Simulation summary

Q: What does LAK give for FeCoNi in P3m1?
A: The average DOS within approximately ±0.4 eV of the Fermi level is 0.842 states/eV per atom, the spin polarization near the Fermi level is -71.42 % and the max. atomic spin moment ms is 2.843 μ_B.

Q: What does GGA-PBEsol give for alpha-zirconium monosilicide(100) surface in Pnma, No. 62 (film 3.5 angstroms in thickness)?
A: The average distance from each atom to its closest neighbor is 2.545 Å, the z_max − z_min of the slab's atomic positions is 1.997 Å and the min. internuclear distance is 2.454 Å.

Task: estimate the r²SCAN+rVV10 result for HfSnO₄ in C2/m, No. 12 (remark: doubtful: it includes the strain energy of another functional's geometry).
Answer: formation energy from the elements -2.9 eV/atom

Q: What does GGA-PBE give for V substituting for W in WSeTe in P63mc (under -1.5% of biaxial strain in the (0001) plane, 1 in 8) (remark: doubtful: it includes the strain energy of another functional's geometry)?
A: The substitution energy is -0.4 eV.

Q: What does GGA-PBEsol give for B1 lithium chloride?
A: The atomic volume is 16 A^3/atom.
Experiment gives it a volume of 17.00 Å³/atom (diffraction).

Task: estimate the PET-OMat-S (machine-learned potential) result for a neutral Bi vacancy (next to 6 Ba and 3 Na) in NaBaBi in P31m, No. 157 (27-atom simulation cell, with respect to the elemental phases).
Answer: energy of formation 2.7 eV

Task: estimate the HSEsol result for La₃YN₄ in Pm3̄m, No. 221 (remark: doubtful: it includes the strain energy of another functional's geometry).
Answer: energy relative to the composition-weighted average of LaN and YN in their Fm3̄m forms 66.78 meV per atom

Q: What does LDA give for rock-salt zirconium nitride(110) surface (film 8.0 angstroms in thickness)?
A: The average distance from each atom to its closest neighbor is 2.166 Å, the z_max − z_min of the slab's atomic positions is 6.225 Å and the min. internuclear distance is 2.138 Å.

Task: estimate the GGA-PBEsol result for N substituting for O (next to 2 Al and 2 Y) in YAlO3 in R32 (8.33% N).
Answer: net magnetic moment of the simulation cell (spin only) 1 μ_B and max. atomic spin moment ms 0.532 μ_B

Task: estimate the HSE result for a sheet of InSbSeTe2 in R3m (1 layer).
Answer: theoretical electronic band gap 1.0 eV

Q: What does GGA-PBE give for Mn replacing Li in rock-salt lithium bromide in Fm3̄m, No. 225 (3.7% Mn-doped) (remark: doubtful: the moment doesn't fit the electron count, so bands are partly filled on this k-mesh)?
A: The net magnetic moment of the simulation cell (spin only) is 4.25 μ_B and the max. atomic spin moment ms is 3.682 μ_B.

Q: What does PET-OMat-S (machine-learned potential) give for Pd2InSb in Pmn21 (remark: without LO-TO splitting)?
A: The highest phonon wavenumber at q = 0 (without LO–TO splitting) is 176 cm-1.